Calculated properties

C1 N4 Ti4 V1 (space group Immm), ε_biax = -1% in the (001) plane
functional: GFN1-xTB (tight binding)
average volume per atom: 8.6 Å³/atom

Ge1 O6 Si2 (space group C2)
functional: PBEsol
average volume per atom: 13.0 Å³/atom

Nb1 O9 Ru2 Sr3 (space group Cmmm)
functional: PBE
average volume per atom: 12.8 Å³/atom

C1 Nb1 Ta1 (space group P-3m1)
functional: PBE
average volume per atom: 14.1 Å³/atom

FeSi-type RuSi (space group P2_13)
functional: LDA
average volume per atom: 12.7 Å³/atom

Pb2TiSnO6 (space group Pmm2)
functional: SevenNet-0 (machine-learned potential)
average volume per atom: 13.8 Å³/atom

Pb2 Rh3 S2 (space group R-3m)
functional: LDA
average volume per atom: 18.3 Å³/atom

Pd (space group Fm-3m)
functional: MEAM (force field)
average volume per atom: 14.7 Å³/atom
experiment: volume 14.75 Å³/atom (diffraction)

hexagonal WSi2 (space group P6_222)
functional: PBEsol
average volume per atom: 13.4 Å³/atom
experiment: WSi2 (I4/mmm): volume 13.48 Å³/atom (diffraction)

Br3 Li6 N1 (space group Fm-3m)
functional: PBE
average volume per atom: 18.3 Å³/atom
experiment: volume 17.59 Å³/atom (diffraction)

ordered MgSn0.5Si0.5N2 (space group I-4), under uniaxial strain of +1.6% in the [001] direction
functional: r2SCAN
average volume per atom: 12.2 Å³/atom

Ag1 Mo1 (space group P4/nmm)
functional: MACE-MPA-0 (machine-learned potential)
average volume per atom: 17.2 Å³/atom

M'-LuTaO4 (space group P2/c), +1% uniaxial strain along [010]
functional: SevenNet-l3i5 (machine-learned potential)
average volume per atom: 12.7 Å³/atom
experiment: unstrained LuTaO4 (P2/c): volume 11.92 Å³/atom (diffraction)

Cu2 Ni1 Sn1 (space group P-6m2)
functional: PBEsol
average volume per atom: 15.5 Å³/atom
experiment: Cu2 Ni1 Sn1 (Fm-3m): volume 13.26 Å³/atom (diffraction)

ordered Cd0.5Hg0.5Te (space group P-4m2)
functional: PET-MAD-S 1.6 (machine-learned potential)
average volume per atom: 35.4 Å³/atom

Ba2 La1 O6 Ta1 (space group R-3)
functional: SevenNet-l3i5 (machine-learned potential)
average volume per atom: 16.6 Å³/atom

Ge5 Sn1 (space group P2/m), ε_biax = +1.2% in the (001) plane
functional: SevenNet-l3i5 (machine-learned potential)
average volume per atom: 25.9 Å³/atom

Hf1 N3 Ti2 (space group P2/m)
functional: SevenNet-l3i5 (machine-learned potential)
average volume per atom: 10.4 Å³/atom

ordered Sn0.5Si0.5O2 (space group Cmmm), P = 6 GPa
functional: PBE
average volume per atom: 10.0 Å³/atom

Ni1 Pd1 Si1 (space group F-43m)
functional: PBEsol
average volume per atom: 14.1 Å³/atom

Hf3W3C5 (space group Cm), +1% biaxial strain in the (001) plane
functional: r2SCAN
average volume per atom: 12.4 Å³/atom

cubic NbN
functional: PBE
average volume per atom: 10.8 Å³/atom
experiment: volume 10.57 Å³/atom (diffraction)

1T-SnSe2, under uniaxial strain of +1% in the [1-100] direction
functional: r2SCAN+rVV10
average volume per atom: 26.5 Å³/atom
experiment: unstrained SnSe2 (P-3m1): volume 25.73 Å³/atom (diffraction)

NaHgCl2 (space group P4/mmm)
functional: AM05
average volume per atom: 25.1 Å³/atom

YSc2AlN4 (space group P1)
functional: LDA
average volume per atom: 11.3 Å³/atom

ordered SnZnSe1.5Te0.5 (space group P4/mmm)
functional: SevenNet-0 (machine-learned potential)
average volume per atom: 24.7 Å³/atom

IrPtNi2Si4 (space group Pm), -1% uniaxial strain along [001]
functional: MACE-MPA-0 (machine-learned potential)
average volume per atom: 13.6 Å³/atom

Lu1 O7 Si2 Y1 (space group C2), P = 1.5 GPa
functional: PBEsol
average volume per atom: 12.6 Å³/atom

Li2PdH4 (space group I4/mmm), +1.5% biaxial strain in the (001) plane
functional: PBEsol
average volume per atom: 9.4 Å³/atom

Ag2NiSn (space group Pmm2), +1.5% biaxial strain in the (001) plane
functional: PBEsol
average volume per atom: 16.3 Å³/atom

Cl6 Cs2 In1 Li1 (space group R-3m), ε_biax = -0.8% in the (0001) plane
functional: PBEsol
average volume per atom: 27.0 Å³/atom
experiment: unstrained Cl6 Cs2 In1 Li1 (R-3m): volume 28.02 Å³/atom (diffraction)

Cu (space group Fm-3m)
functional: r2SCAN
average volume per atom: 11.5 Å³/atom
experiment: volume 11.83 Å³/atom (diffraction)